| Crystal | Space group | Theory | Result | expt. |
|---|---|---|---|---|
| intermetallic CaPt$_2$GaSn | P4/nmm, no. 129 | r²SCAN | intraband plasma frequency 4.70 eV; √⟨v_F²⟩ 5.59 ×10⁵ m/s; interconnect figure of merit ρλ 12.9 ×10⁻¹⁶ Ω m²; smallest principal plasma frequency 2.95 eV; Drude plasma energy (maximum over directions) 5.36 eV; ρλ along the most favorable axis 9.84 ×10⁻¹⁶ Ω m² | - |
| Cs3Bi3NpSe8 | R-3m | r2SCAN+rVV10 | n-type DOS effective mass 6.9 m0; effective conduction band density of states (300 K) 4.5e+20 cm^-3; energy of the next same-spin conduction band above the lowest conduction band 0.00 eV; valence-band hole effective mass 0.93 m0; m$_h$* (DOS) 0.98 m0; valence-band effective DOS at 300 K 2.4e+19 cm^-3 | - |
| C$_{18}$H$_{14}$AuCl$_2$PSe | P$\bar{1}$, no. 2 | r2SCAN+rVV10 | theoretical minimum vertical band gap in the presence of SOC 2.51 eV | - |
| intermetallic Nb$_2$Ga$_3$ | Fdd2, no. 43 | r²SCAN | optical reflectivity R at 450 nm 46 %; optical reflectivity R at 550 nm 48 %; optical reflectivity R at 633 nm 49 %; optical reflectivity R at 650 nm 49 % | - |
| YZrBi | I4/mmm | r2SCAN+rVV10 | intraband plasma frequency 2.40 eV; √⟨v_F²⟩ 2.71 ×10⁵ m/s; interconnect figure of merit ρλ 25.5 ×10⁻¹⁶ Ω m²; smallest principal plasma frequency 1.84 eV; Drude plasma energy (maximum over directions) 2.64 eV; ρλ along the most favorable axis 21.4 ×10⁻¹⁶ Ω m² | - |
| intermetallic Ca$_8$Mg$_2$Ni | C2/m, no. 12 | r²SCAN | average Ca Bader charge 1.08 e; average Mg Bader charge -2.59 e; average Ni Bader charge -3.47 e | - |
| W | Pm-3n | r²SCAN | bare intraband plasma frequency ħω_p 4.43 eV; localized surface plasmon resonance quality factor −ε$_1$/ε$_2$ at 633 nm 0.10; solar absorptance at zero transmittance 35 %; VLT (10 nm film) 14 %; mean imaginary dielectric constant ε₂ due to interband transitions at wavelengths of 800 to 2500 nm 61 | W (Im-3m): plasma energy = 6.41 eV (Drude fit by eye to infrared optical constants) |
| intermetallic AgAuIn$_4$ | P4/mmm, no. 123 | r²SCAN | optical reflectivity R at 450 nm 83 %; optical reflectivity R at 550 nm 82 %; optical reflectivity R at 633 nm 76 %; optical reflectivity R at 650 nm 74 % | - |
| niobium gallium boride (Nb$_2$GaB) | P6$_3$/mmc, no. 194 | r²SCAN | average Nb Bader charge 1.17 e; average Ga Bader charge -0.70 e; average B Bader charge -1.64 e | - |
| intermetallic Ti$_8$Ir$_2$Ga | C2/m, no. 12 | r²SCAN | formation enthalpy -0.52 eV per atom | - |
| Mo$_3$SCl$_7$ | Cm, no. 8 | r2SCAN+U+rVV10 | magnetic moment per atom 0.00 Bohr magnetons per atom | - |
| intermetallic TiWMoMn | F$\bar{4}$3m, no. 216 | r²SCAN | logarithmic derivative of the magnetic moment with respect to volume 5.82; bulk modulus of elasticity 199 GPa | - |